## Nb$_2$RhO$_7$ [Pnma]
r²SCAN+rVV10 results
highest magnetic moment on any atom: 0.32 μB
saturation magnetization: 0.00 T
ferromagnetic stabilization energy relative to the lowest competing magnetic order: -7 meV per magnetic atom

## Al2Hf3N5 [P3m1]
r2SCAN results
highest magnetic moment on any atom: 0.05 μB
saturation magnetization: 0.00 T
spin polarization ratio at the Fermi energy (absolute value): 0.00 %

## PtNi$_4$Co$_3$ [P4/mmm]
r2SCAN results
highest magnetic moment on any atom: 2.11 μB
saturation magnetization: 1.21 T
spin polarization ratio at the Fermi energy (absolute value): 60 %
ferromagnetic stabilization energy relative to the lowest competing magnetic order: 105 meV per magnetic atom

## V4Mn3C2 [I4/mmm]
r2SCAN results
highest magnetic moment on any atom: 2.64 μB
saturation magnetization: 0.46 T
spin polarization ratio at the Fermi energy (absolute value): 41 %

## CoSnWO6 [P-31c]
r²SCAN+U+rVV10 results
highest magnetic moment on any atom: 2.66 μB
saturation magnetization: 0.00 T
ferromagnetic stabilization energy relative to the lowest competing magnetic order: -3 meV per magnetic atom

## Ni$_{15}$S$_{32}$ [C2/m]
r2SCAN results
highest magnetic moment on any atom: 1.24 μB
saturation magnetization: 0.03 T
spin polarization ratio at the Fermi energy (absolute value): 1 %
ferromagnetic stabilization energy relative to the lowest competing magnetic order: -83 meV per magnetic atom

## FeCrGe [P4/nmm]
r2SCAN results
highest magnetic moment on any atom: 3.24 μB
saturation magnetization: 0.00 T
spin polarization ratio at the Fermi energy (absolute value): 0.00 %
ferromagnetic stabilization energy relative to the lowest competing magnetic order: -62 meV per magnetic atom

## Cu$_2$NaO$_2$ [Pnma]
r²SCAN+U results
highest magnetic moment on any atom: 0.64 μB
saturation magnetization: 0.00 T
ferromagnetic stabilization energy relative to the lowest competing magnetic order: -1 meV per magnetic atom
experiment: ordered moment 0.64 μB (isostructural to LiCu2O2, for Cu, quoted from earlier work)